Simulation summary

We ran optB86b-vdW on TiFeNi₂ (space group I4/mmm) (at the lattice parameters of TiFePt₂) (remark: doubtful) and found that its net magnetization is 0.61 μB/atom. We ran PBE0 on SiP₂O₆F₂ (space group P-3) and found that its theoretical energy gap is 9.32 eV. When 2H-GaAs ([0001]–[1-100] shear strain: +5.4%) is calculated with PBEsol, the directional harmonic mean hole mass ⟨1/mh*⟩⁻¹ is 0.182 m_0, the 50th-percentile optical transition energy is 3.504 eV, the strain-induced change in total energy is 6.950 meV per atom and the stress in shear is 1.784 GPa. Experimentally, unstrained GaAs (F-43m) has a hole mass of 0.45 m_e (valence band mass). When Fe₂Ir₄Ni₃ (space group C2/m) is calculated with r²SCAN (remark: not the ground state), the net magnetization is 0.78 μB/atom. When Cd₉Li (space group Pmmm) is calculated with PET-MAD-S 1.6 (machine-learned potential), the compression modulus is 50 GPa. When AuCu3-type LaSn₃ is calculated with MACE-MPA-0 (machine-learned potential), the speed of sound (longitudinal, polycrystalline) is 3.319 km/s, the polycrystalline transverse sound velocity is 1.746 km/s and the θD from the mean sound velocity is 192.3 K. Experiment gives LaSn3 (Pm-3m) a Debye temperature of 205 K (calorimetric, experimental value quoted from Bucher et al.). We ran HSE06 on K2NaBi (space group P63/mmc) and found that its cell parameter a is 5.727 Å, its lattice parameter c is 11.22 Å, its density is 3.231 g/cm^3 and its average nearest-neighbor distance ⟨dNN⟩ is 3.496 Å. We ran r²SCAN on Fe₅Si (space group P4/mmm) and found that its net magnetization is 2.05 μB/atom. We ran PBEsol on Ta₂TiWCo₈ (space group P-4m2) and found that its V/N is 11.9 Å^3/atom. When VNi₃Se₄ (space group P-42m) is calculated with PBEsol (remark: without LO-TO splitting), the highest optical phonon frequency at Γ is 337 cm⁻¹. We ran PET-OMAD-S (machine-learned potential) on Ta₇Au₆ (space group R-3m) and found that its lowest Γ-point phonon frequency excluding acoustic modes (imaginary reported as negative) is -40.93 cm⁻¹. We ran DD-RSH-CAM on UCdO₄ (space group R-3m) ((0001)-plane biaxial strain: +4.5%, cell clamped out of plane) and found that its theoretical smallest valence-to-conduction band gap at the same k-point is 4.537 eV.